| compound | space group | method | remark | result | expt. |
|---|---|---|---|---|---|
| γ-Sn3N4 | - | DFT-PBEsol | - | mass per unit volume 7.406 g/cm^3; mean nearest-neighbour distance 2.122 Å; a 9.042 Å; mean first-shell distance ⟨R⟩ for the Sn site 2.161 Å | density = 7.42 g/cm³ (γ, spinel), a = 9.037 Å (powder, neutron diffraction) |
| In5P2As2Sb | R3m | GFN1-xTB (tight binding) | without LO-TO splitting | highest Γ-point phonon frequency 335 cm-1 | - |